DFT results

| Formula | Symmetry | Case | Theory | Calculated band gap [eV] | lab value |
|---|---|---|---|---|---|
| rhombohedral Ir$_3$Mg$_4$ | No. 166 | - | DFT-LDA | 0.00 | - |
| cubic SnSe | No. 221 | lattice parameters set to SnTe values | HSE | 0.00 | unstrained SnSe (orthorhombic Pnma layered): band gap = 0.83 eV (295 K, near-infrared absorption spectroscopy) |
| Ca2LaGaCu2Se6 | Pm | - | HSE | 0.80 | - |
| triclinic C$_9$H$_7$As$_3$ | No. 2 | - | DD-PBE0 | 1.79 | - |
| orthorhombic IrAlO$_4$ | No. 59 | - | LAK | 0.00 | - |
| rhombohedral LaGaO$_3$ | No. 167 | under 4.5 GPa | MS1 | 4.24 | LaGaO3 (orthorhombic perovskite, Pnma) at ambient pressure: band gap = 4.4 eV |
| tetragonal CaPt$_2$Au$_4$ | No. 139 | +2.4% strain along the [110] axis, no transverse cell relaxation | HSE | 0.00 | - |
| α-Ta$_2$C | No. 164 | (10$\bar{1}$0) biaxial strain, ε = -4.5% | HSE | 0.00 | unstrained Ta2C (P-3m1): band gap = 0 eV (a metal, no gap) |